Within r²SCAN, AuO4Te (space group P2_1/c) is found to have a mean atomic volume of 12.1 Å3/atom.
RaCm2Si2S8 (space group Cc) was studied in r2SCAN+rVV10, where its mean atomic volume equals 24.5 Å3/atom.
Ir2La6Pt (space group P-31m) was studied in r²SCAN, where its mean atomic volume equals 33.9 Å3/atom.
Ni2SnZr2 (space group Cmmm) was studied in r²SCAN, where its mean atomic volume equals 17.5 Å3/atom. As measured, Ni2SnZr2 (P4/mbm) has a volume of 17.05 Å³/atom (diffraction).
Ge3Ir4NbY2 (space group P-4m2) was studied in r²SCAN, where its mean atomic volume equals 18.1 Å3/atom.
Mo3Ta4W (space group Pmmm) was studied in r²SCAN, where its mean atomic volume equals 16.7 Å3/atom.
SnTeZr (space group I4/mmm) was studied in r²SCAN, where its mean atomic volume equals 24.6 Å3/atom.
Within r²SCAN, Na2BeGeAs2 (space group P3m1) is found to have a mean atomic volume of 21.3 Å3/atom.